Simulation summary

1. monoclinic Cu2V2O7 (copper pyrovanadate) (P2_1/c, no. 14): r²SCAN+U modulus of elasticity in shear 36 GPa, E-modulus 89 GPa
2. tetragonal B5CN4 (I-4m2, no. 119): r2SCAN meta-GGA modulus of elasticity in shear 368 GPa, E-modulus 828 GPa
3. MgSc7S8 (Fm-3m): r2SCAN meta-GGA modulus of elasticity in shear 57 GPa, E-modulus 144 GPa
4. monoclinic Ac3Co2NbO9 (P2_1/c, no. 14): r²SCAN+U modulus of elasticity in shear 63 GPa, E-modulus 165 GPa
5. cubic Cs4SnTe4 (P-43n, no. 218): r²SCAN+rVV10 modulus of elasticity in shear 5 GPa, E-modulus 12 GPa
6. NiB12 (R-3m): r2SCAN meta-GGA modulus of elasticity in shear 138 GPa, E-modulus 336 GPa
7. hexagonal KN12Si6TaW2 (P-62m, no. 189): r2SCAN meta-GGA modulus of elasticity in shear 62 GPa, E-modulus 158 GPa
8. monoclinic AgGaS3Zn (Cm, no. 8): r2SCAN meta-GGA modulus of elasticity in shear 26 GPa, E-modulus 70 GPa
9. Cu2ZnGeTeS3 (Cm): r2SCAN meta-GGA modulus of elasticity in shear 33 GPa, E-modulus 86 GPa
10. KLi2Ba3Cu2Po2Te6 (Cmm2): r2SCAN meta-GGA modulus of elasticity in shear 18 GPa, E-modulus 47 GPa
11. monoclinic AgCuHgI6Zn (C2, no. 5): r²SCAN+rVV10 modulus of elasticity in shear 8 GPa, E-modulus 21 GPa
12. trigonal AsP (P3m1, no. 156): r2SCAN meta-GGA modulus of elasticity in shear 20 GPa, E-modulus 46 GPa
13. monoclinic AlCaHgNaS4 (Pc, no. 7): DFT (PBEsol) modulus of elasticity in shear 20 GPa, E-modulus 50 GPa
14. rhombohedral AuO2Sc (R-3m, no. 166): r²SCAN+rVV10 modulus of elasticity in shear 43 GPa, E-modulus 118 GPa
15. orthorhombic GeO4Ti (Pmmm, no. 47): r2SCAN meta-GGA modulus of elasticity in shear 130 GPa, E-modulus 330 GPa
16. π-tin monoselenide: DFT (PBEsol) modulus of elasticity in shear 16 GPa, E-modulus 41 GPa [experiment: SnSe (Pnma): shear modulus = 9.7 GPa (ultrasonic pulse echo), Young's modulus = 26.4 GPa (ultrasonic pulse echo)]
17. orthorhombic GeTe (germanium telluride) (Cmc2_1, no. 36): r²SCAN+rVV10 modulus of elasticity in shear 14 GPa, E-modulus 36 GPa [experiment: GeTe (R3m): shear modulus = 20 GPa (resonant ultrasound spectroscopy at room temperature), Young's modulus = 50.9 GPa (resonant ultrasound spectroscopy at room temperature)]
18. VReS4 (Pmma): r²SCAN+rVV10 modulus of elasticity in shear 39 GPa, E-modulus 96 GPa
19. monoclinic AlMg2Na2O12P3 (C2, no. 5): r2SCAN meta-GGA modulus of elasticity in shear 22 GPa, E-modulus 54 GPa
20. orthorhombic AsS3Sc (Pnma, no. 62): r2SCAN meta-GGA modulus of elasticity in shear 33 GPa, E-modulus 85 GPa
21. orthorhombic GeO6TiV (Pna2_1, no. 33): r²SCAN+U modulus of elasticity in shear 115 GPa, E-modulus 298 GPa
22. Cu37Ga9Si6 (R3m): r2SCAN meta-GGA modulus of elasticity in shear 63 GPa, E-modulus 165 GPa
23. monoclinic Mo2O15P4 (P2_1, no. 4): r²SCAN+U modulus of elasticity in shear 37 GPa, E-modulus 84 GPa
24. orthorhombic Ca3Sb2 (calcium antimonide) (Pnma, no. 62): r2SCAN meta-GGA modulus of elasticity in shear 24 GPa, E-modulus 60 GPa